{"compound": "GaAl7P7As", "space_group": "Cm", "system": "neutral P vacancy (site 7 of 7), 32-atom cell", "method": "optB88-vdW", "computed maximum gap around the Fermi energy [eV]": 0.422, "computed gap between the highest occupied and lowest unoccupied levels [eV]": 0.000}
{"compound": "MgS7TeZn7", "space_group": "No. 1", "system": "neutral S monovacancy (site 3 of 7), supercell of 32 atoms", "method": "HSE06", "computed maximum gap around the Fermi energy [eV]": 1.821, "computed gap between the highest occupied and lowest unoccupied levels [eV]": 1.821}
{"compound": "HfS3", "space_group": "P21/m", "method": "TASK", "computed maximum gap around the Fermi energy [eV]": 1.974, "computed gap between the highest occupied and lowest unoccupied levels [eV]": 1.974, "experimental value": "band gap 2.45 eV (monoclinic P2_1/m, single crystal, UV-VIS absorption)"}
{"compound": "Ba2CdSe2F2", "space_group": "P-4m2", "method": "PBEsol", "computed maximum gap around the Fermi energy [eV]": 1.894, "computed gap between the highest occupied and lowest unoccupied levels [eV]": 1.894}
{"compound": "magnesium aluminate", "space_group": "No. 141", "system": "Se dopant on a Mg site, on 1 of 4 sublattice sites", "method": "HSE06", "computed maximum gap around the Fermi energy [eV]": 3.452, "computed gap between the highest occupied and lowest unoccupied levels [eV]": 3.452}
{"compound": "Al6P2As3Sb", "space_group": "Pmm2", "system": "neutral F interstitial, 24-atom cell", "method": "PBEsol", "computed maximum gap around the Fermi energy [eV]": 0.383, "computed gap between the highest occupied and lowest unoccupied levels [eV]": 0.000}
{"compound": "Ba3CaSe4", "space_group": "No. 65", "system": "Sb dopant on a Se site (next to 5 Ba and 1 Ca), on 1 of 16 sublattice sites", "method": "r2SCAN+rVV10", "computed maximum gap around the Fermi energy [eV]": 0.944, "computed gap between the highest occupied and lowest unoccupied levels [eV]": 0.138}
{"compound": "Ba2Bi2O7", "space_group": "No. 74", "method": "r2SCAN+SOC", "computed maximum gap around the Fermi energy [eV]": 0.643, "computed gap between the highest occupied and lowest unoccupied levels [eV]": 0.643}